Computed values

L12 Tl3La (Pm-3m); r2SCAN meta-GGA (remark: doubtful); near-Fermi-level density of states (DOS, window half-width ≈ 0.2 eV): 0.470 states/eV per atom; Fermi-surface average of vF: 6.302 10⁵ m/s
TaZrSiGe (Pmmm), at p = 8 GPa; DFT (PBE); near-Fermi-level density of states (DOS, window half-width ≈ 0.2 eV): 0.450 states/eV per atom
HfWB (P3m1), on the lattice of HfWC; WC; near-Fermi-level density of states (DOS, window half-width ≈ 0.2 eV): 0.709 states/eV per atom; Fermi-surface average of vF: 3.608 10⁵ m/s
ordered Sn1.5Ge0.5C (I-4m2), [110] axis strained by +2%, remaining dimensions unchanged; PBE+D3(BJ) (remark: doubtful); near-Fermi-level density of states (DOS, window half-width ≈ 0.2 eV): 0.098 states/eV per atom
Bi3As5 (R3m), at p = 1 GPa; DFT (PBEsol) (remark: doubtful); near-Fermi-level density of states (DOS, window half-width ≈ 0.2 eV): 0.083 states/eV per atom
face-centered cubic copper; RPBE; near-Fermi-level density of states (DOS, window half-width ≈ 0.2 eV): 0.311 states/eV per atom; Fermi-surface average of vF: 10.80 10⁵ m/s; Voigt–Reuss–Hill shear modulus: 46.85 GPa; modulus of elasticity (Hill average): 124.8 GPa; elastic stiffness constant C11: 156.3 GPa; elastic stiffness constant C12: 107.5 GPa [experiment: shear modulus 46 GPa (fcc), Young's modulus 130 GPa (soft), C11 168.4 GPa (cubic, single crystal, 298 K), C12 121.4 GPa (cubic, single crystal, 298 K)]
VMgBaO4 (I4mm); DFT (PBEsol); near-Fermi-level density of states (DOS, window half-width ≈ 0.2 eV): 0.461 states/eV per atom; spin polarization P close to the Fermi level: 86.40 %; largest atomic spin magnetic moment: 0.770 μB
PbSiGe2 (P-4m2); DFT (PBEsol); near-Fermi-level density of states (DOS, window half-width ≈ 0.2 eV): 0.098 states/eV per atom; Voigt–Reuss–Hill shear modulus: 29.75 GPa; modulus of elasticity (Hill average): 75.87 GPa; elastic stiffness constant C11: 99.10 GPa; elastic stiffness constant C12: 29.07 GPa; elastic stiffness constant C13: 41.07 GPa
ordered Mg0.5Zn0.5Cu3 (P4/mmm), +0.8% (110) biaxial strain; PBEsol+D3(BJ); near-Fermi-level density of states (DOS, window half-width ≈ 0.2 eV): 0.293 states/eV per atom
WNbS3Se (P3m1), -1.6% (0001) biaxial strain; DFT-LDA; near-Fermi-level density of states (DOS, window half-width ≈ 0.2 eV): 0.430 states/eV per atom
MoTiSeTe3 (P3m1), -4.5% uniaxial strain parallel to [11-20]; optB86b-vdW; near-Fermi-level density of states (DOS, window half-width ≈ 0.2 eV): 0.345 states/eV per atom
Si7C (P-43m), +1.6% (111) biaxial strain; optB88-vdW; near-Fermi-level density of states (DOS, window half-width ≈ 0.2 eV): 0.042 states/eV per atom
Hf2Ta3C5 (I4/mmm), fixed Ta3Ti2C5 cell; DFT (PBEsol); near-Fermi-level density of states (DOS, window half-width ≈ 0.2 eV): 0.265 states/eV per atom
VTi3Si4 (Pmmm); TPSS; near-Fermi-level density of states (DOS, window half-width ≈ 0.2 eV): 0.625 states/eV per atom
AlZr2Hf (Fm-3m); DFT-LDA; near-Fermi-level density of states (DOS, window half-width ≈ 0.2 eV): 1.400 states/eV per atom; Fermi-surface average of vF: 2.535 10⁵ m/s
body-centered cubic lithium; DFT (PBE); near-Fermi-level density of states (DOS, window half-width ≈ 0.2 eV): 0.479 states/eV per atom; Fermi-surface average of vF: 8.397 10⁵ m/s; orientationally averaged unscreened plasma frequency: 6.719 eV; ρ × λ (directional average): 9.435 10⁻¹⁶ Ω m² [experiment: plasma energy 6.4 eV (Drude fit to optical data)]